Benchmark for UNI (P4/nmm)

Lattice constant a
- lab: 3.99 Å
- calculated, rVV10: 3.947 Å
- calculated, rev-vdW-DF2: 3.885 Å

Lattice constant c
- lab: 9.2 Å
- lab: 9.206 Å (PbFCl type)
- calculated, rVV10: 9.428 Å
- calculated, rev-vdW-DF2: 9.309 Å

Volume
- lab: 24.43 Å³/atom (diffraction)
- calculated, LDA+U: 23.62 Å³/atom
- calculated, DFT (PBEsol): 23.06 Å³/atom
- calculated, r²SCAN+D3(BJ): 24.07 Å³/atom
- calculated, r²SCAN+rVV10: 23.99 Å³/atom
- calculated, rVV10: 24.48 Å³/atom
- calculated, BEEF-vdW: 25.83 Å³/atom
- calculated, SevenNet-l3i5 (machine-learned potential): 26.04 Å³/atom
- calculated, vdW-DF2: 26.85 Å³/atom
- calculated, HSE06+D3(BJ): 22.76 Å³/atom
- calculated, rev-vdW-DF2: 23.42 Å³/atom
- calculated, DFT (PBE): 26.5 Å³/atom